r2SCAN predicts that Mn2WB2 in No. 83 has a magnetic moment per atom of 0.83 Bohr magnetons per atom.
r2SCAN predicts that V5TlS8 in No. 8 has a computed band-gap energy of 0.29 eV.
r²SCAN linear response, Monte Carlo gives Rb2MnPdF6 in Fm-3m (transition: Curie) a Curie temperature from linear-response exchange parameters of 498 K.
PBE predicts that LaCaB8 in No. 65 has a bulk modulus B0 of 157 GPa.
r²SCAN+rVV10 gives Gd4NaAs3S2 in No. 166 an E_form of -1.83 eV atom⁻¹.
PBE predicts that NiCs2As2 in No. 63 has a density of 4.71 g/cm^3, an energy relative to the most stable decomposition products of -29 meV/atom and an atomisation energy per atom of 2.85 eV atom⁻¹.
r2SCAN predicts that LiHfSe2 in P3m1 has a mean atomic volume of 21.6 Å3/atom.
Measurements on MgCl2 (R-3m) find a formation enthalpy of -641.62 kJ/mol (chloromagnesite, 298 K). vdW-DF-cx predicts that alpha-magnesium chloride in No. 166 has an E_form of -2.05 eV atom⁻¹.
r2SCAN predicts that NbBiBa2O6 in No. 225 has a mean atomic volume of 15.9 Å3/atom.
In experiments on ThOF2 (phase not stated), the density is 9.1 g/cm³. PBE gives thorium oxyfluoride in No. 194 a density of 8.98 g/cm^3, an energy relative to the most stable decomposition products of 60 meV/atom and an atomisation energy per atom of 6.91 eV atom⁻¹.
r2SCAN predicts that NbTaTi in No. 107 has a magnetic moment per atom of 0.00 Bohr magnetons per atom.
r2SCAN gives Li3Rh3Bi4 in Fm-3m an E_form of -0.02 eV atom⁻¹.
PBE gives VTa3O6 in No. 148 a density of 8.81 g/cm^3, an energy relative to the most stable decomposition products of 72 meV/atom, an atomisation energy per atom of 7.18 eV atom⁻¹ and a D(EF) of 0.42 per eV per atom.
r²SCAN+rVV10 gives ZnPrLi4Sb3 in No. 160 (remark: 4f levels left out) a computed band-gap energy of 0.47 eV.
r2SCAN gives AlCo3S8 in No. 148 a magnetic moment per atom of 0.33 Bohr magnetons per atom.
r2SCAN predicts that NiScSi in No. 62 has a relative excess of N(E) just below EF over N(E) just above of 16 % and a DOS on the side of EF with fewer states of 0.37 per eV per atom.
r2SCAN gives FeY2C2 in No. 62 a mean atomic volume of 15.5 Å3/atom.
Experiment gives MoO2Cl2 (phase not stated) a density of 3.31 g/cm³ (290 K). r²SCAN+rVV10 predicts that molybdenum dichloride dioxide in No. 42 has a density of 3.17 g/cm^3, an energy relative to the most stable decomposition products of -36 meV/atom and an atomisation energy per atom of 4.52 eV atom⁻¹.
r2SCAN predicts that FeCrCeB6 in No. 44 (no spin) has a mean atomic volume of 9.0 Å3/atom.
r²SCAN+rVV10 gives Cs2TeAt6 in No. 225 a mean atomic volume of 47.4 Å3/atom.
r2SCAN predicts that PtNi4Hf in No. 216 has a magnetic moment per atom of 0.21 Bohr magnetons per atom.
r2SCAN predicts that Pd2AcKO4 in No. 123 has a magnetic moment per atom of 0.00 Bohr magnetons per atom.
r2SCAN predicts that Mn3Li2Cs3Se6 in No. 22 has an E_form of -1.23 eV atom⁻¹.
r²SCAN+rVV10 predicts that Cu3Nd3As4 in No. 220 has a G of 55 GPa and an E of 139 GPa.
r²SCAN+U+rVV10 predicts that LiTi2Cl6 in P-1 has a maximum on-site magnetic moment of 1.18 μ_B, a saturation magnetic polarisation Js of 0.18 T and a magnetic energy difference ΔE = E_other − EFM (lowest-energy other order) of 1.9 meV per magnetic atom.
r2SCAN gives Mo2W2Na2O13 in No. 42 a mean atomic volume of 12.7 Å3/atom.
HSE06 gives elpasolite cesium sodium yttrium fluoride in No. 225 a computed band-gap energy of 9.12 eV.
HSE06 gives Li2TiS3 in Immm a computed band-gap energy of 0.74 eV.
r²SCAN+rVV10 predicts that Sr(OH)2·H2O in Pc has a static dielectric constant ε0 of 7.1.
PBEsol gives Fe4YbGe2 in No. 136 an energy to promote an f electron to empty band states (Hubbard-I limit) of 5.9 eV.
As measured, LiClO4 (Pnma) has a volume of 11.91 Å³/atom (173 K, diffraction). r2SCAN predicts that lithium perchlorate in No. 2 has a mean atomic volume of 12.3 Å3/atom.
LDA predicts that BiHgS2Cl in P21/m has a mean atomic volume of 24.9 Å3/atom.